Calculated properties

1. ordered Ga<sub>0.75</sub>Al<sub>0.25</sub>N in Pm, -1.2% [010] uniaxial strain: DFT (PBEsol) theoretical band gap E<sub>g</sub> 2.3 eV; vs measured: Ga0.75Al0.25N (alloy, P63mc): band gap = 3.95 eV (film, 106 nm, 300 K, spectroscopic ellipsometry)
2. cristobalite-type BPO4 in I-4, +2.25% biaxial strain in the (001) plane, other dimensions held: MACE-MPA-0+D3(BJ) (machine-learned potential) strain energy 3.156 meV atom⁻¹, mean in-plane stress (negative in compression) 2.119 GPa
3. MnFe2 in Fmmm, +3% shear strain between [001] and [100]: DFT (PBEsol) average DOS within approximately ±0.2 eV of the Fermi level 1.190 states/eV per atom, average v<sub>F</sub> 2.911 10⁵ m/s, spin polarization near the Fermi level 48.54 %, largest local spin magnetic moment μ<sub>spin</sub> 2.182 μ_B
4. AsPN2Cl4 in Cm: PBE+D3(BJ) (remark: doubtful) hole effective mass m<sub>h</sub>* harmonically averaged over directions 3.456 m0
5. Mg<sub>2</sub>HgS<sub>2</sub>Se in Cm: DFT (LDA) CBM effective mass 0.18 m0
6. LiCu<sub>2</sub>VO<sub>3</sub> in Pnnm: PBE+U unit-cell parameter a 9.521 Å, lattice constant b 9.696 Å, cell parameter along the c axis 3.635 Å
7. rhombohedral BaTiO<sub>3</sub> in R3m, +1.6% (0001) biaxial strain: DFT (PBE) lattice strain Δd/d<sub>0</sub> of the (0001) planes -0.351 %
8. L12 Cu<sub>3</sub>Ag, +2% (001) biaxial strain: DFT (r2SCAN) cell volume per atom 13 A^3/atom
9. Ti-W-Nb-Ru compound Ti2WNbRu4 in Pmmm: PET-MAD-S 1.6 (machine-learned potential) (remark: without LO-TO splitting) top zone-centre optical mode 338 cm-1
10. Mo2Nb4C3N3 in P3m1: DFT (PBE) formation energy from the elements -0.6 eV/atom
11. PbSnO<sub>2</sub>, two-dimensional (2D) nanosheet, uniaxial strain ε<sub>xx</sub> = +0.75%, x ∥ shortest lattice vector: DFT (r2SCAN) (remark: doubtful) electron affinity (EA) 3.1 eV
12. MgZn<sub>2</sub>O<sub>3</sub> in Cm, +2% (001) biaxial strain: DFT (PBE) unit-cell parameter a 17.42 Å, lattice constant b 3.364 Å, cell parameter along the c axis 5.142 Å, crystal density 4.475 g/cm3, mean nearest-neighbour (NN) spacing 2.011 Å, shortest Mg–X distance (X in the first shell) 1.999 Å
13. rocksalt SrTe: DFT (PBE) crystal density 4.704 g/cm3, mean nearest-neighbour (NN) spacing 3.362 Å, unit-cell parameter a 6.723 Å, mean Te-site bond distance (CN = 6) 3.362 Å; vs measured: density = 4.83 g/cm³ (rock-salt), a = 6.66 Å (NaCl type, 298 K)
14. NbSeTe, sheet, on the lattice of ReSeTe: hybrid DFT (HSE06) (remark: doubtful: this k-mesh is coarse for a metal) E<sub>vac</sub> − E<sub>F</sub> 5.1 eV
15. Cu in Fd-3m: EAM (force field) E − E<sub>hcp</sub> 142.2 meV atom⁻¹
16. GaAlNAs in P3m1, +0.75% [0001] uniaxial strain: PET-OMat-S (machine-learned potential) cell volume per atom 17 A^3/atom
17. TiNbRu<sub>4</sub>Al<sub>2</sub> in R-3m, -0.5% (0001) biaxial strain: PET-OMat-S (machine-learned potential) cell volume per atom 14 A^3/atom
18. Zr<sub>2</sub>TiNbC<sub>2</sub>Si<sub>2</sub> in Pmm2: DFT (r2SCAN) d<sub>max</sub> from C to its first coordination shell 2.410 Å
19. Lu<sub>2</sub>Bi<sub>2</sub>AsCl in P3m1, P = 2 GPa: r2SCAN+D3(BJ) average DOS within approximately ±0.4 eV of the Fermi level 0.588 states/eV per atom
20. MgZnPF in P-6m2: PBE+D3 (remark: doubtful) hole effective mass m<sub>h</sub>* harmonically averaged over directions 0.267 m0
21. Cu3Au-type Pt<sub>3</sub>Sn, P = 2.5 GPa: DFT (PBE) average DOS within approximately ±0.2 eV of the Fermi level 0.295 states/eV per atom, average v<sub>F</sub> 3.145 10⁵ m/s
22. AgTaO3 in Pm-3m: DFT (PBE) average electronic part of the relative permittivity 6.587, static refractive index n(0) averaged over directions 2.567, refractive index difference n<sub>e</sub> − n<sub>o</sub> 0.000, lowest zone-center optical phonon frequency (negative if imaginary) 31.24 cm-1
23. Hf<sub>2</sub>VSe<sub>6</sub>, two-dimensional (2D) nanosheet, -2.4% equibiaxial in-plane strain: WC average DOS within approximately ±0.2 eV of the Fermi level 0.494 states/eV per atom, spin polarization near the Fermi level 62.18 %, largest local spin magnetic moment μ<sub>spin</sub> 1.058 μ_B
24. Pb<sub>2</sub>TiSnO<sub>6</sub> in Pmm2, (100)-plane biaxial strain: +2%, cell clamped out of plane: DFT (PBEsol) mean nearest-neighbour (NN) spacing 2.059 Å, shortest Ti–X distance (X in the first shell) 1.757 Å, d<sub>max</sub> from Ti to its first coordination shell 2.032 Å